First-principles data

| Crystal | Space group | System | Functional | Remark | Result | experiment |
|---|---|---|---|---|---|---|
| rhombohedral Al₂NP | R3m | - | LAK | doubtful: it includes the strain energy of another functional's geometry | E_form -0.78 eV atom⁻¹ | - |
| gamma-TiAl | P4/mmm | - | PBEsol | - | lattice parameter a 2.797 Å; lattice parameter c 4.031 Å; calculated density 3.942 g/cc; nearest-neighbor distance averaged over all atoms 2.797 Å | TiAl (tetragonal P4/mmm): a = 2.826, c = 4.074 Å (phase in multiphase Dy-doped Ti-Al alloy, XRD Rietveld refinement); TiAl (γ, P4/mmm): density = 3.7 g/cm³ |
| orthorhombic Cs₂S₃ | Cmc2₁ | applied [010]–[001] shear of +3.6% | HSE06@PBE | - | calculated min. direct gap 2.446 eV | - |
| tetragonal CrN | I4/mmm | under 10 GPa | PBEsol | - | lattice parameter a 2.851 Å; lattice parameter c 4.014 Å; calculated density 6.721 g/cc; nearest-neighbor distance averaged over all atoms 2.007 Å; shortest N–neighbor distance in the first coordination shell 2.007 Å; longest N–neighbour distance in the first coordination sphere 2.016 Å | CrN (NaCl type, Fm-3m) at ambient pressure: density = 6.1 g/cm³ (X-ray density, X-ray powder diffraction) |
| hexagonal Mn₂BiAs | P-6m2 | - | RPBE | - | volume per atom 20.7 A^3/atom | - |
| cubic YCu | Pm-3m | - | LDA | - | volume per atom 19.3 A^3/atom | - |
| tetragonal RuO₂ | P4₂/mnm | -0.5% [001] uniaxial strain | optB88-vdW | without LO-TO splitting | highest optical phonon frequency at Γ 696 1/cm | unstrained RuO2 (rutile, P42/mnm): highest zone-centre phonon = 716 cm⁻¹ (single crystal, B2g, highest of Raman-active modes only, Raman scattering) |
| rhombohedral Ge₇C₅ | R3 | - | HSE06@PBE | - | calculated min. direct gap 1.431 eV | - |
| NiCoSeTe | - | sheet | PW91 | - | density of states within about 0.2 eV of the Fermi energy 0.941 states/eV per atom; near-EF spin polarization 32.91 %; highest spin moment of any atom 1.241 μB | - |
| triclinic LaMnCrIr₂As₁₂ | P-1 | - | SevenNet-0 (machine-learned potential) | - | G_VRH 33.24 GPa; Young's modulus (Voigt–Reuss–Hill average) 91.10 GPa | - |
| forsterite (Mg₂SiO₄) | - | under 6 GPa | rigid-ion Morse (force field) | - | volume per atom 10.1 A^3/atom | Mg2SiO4 (Pnma) at ambient pressure: volume = 10.34 Å³/atom (diffraction) |
| trigonal HfMoCN | P3m1 | (0001) biaxial strain, ε = +1.5% | PBEsol | - | out-of-plane strain normal to (0001) -0.825 % | - |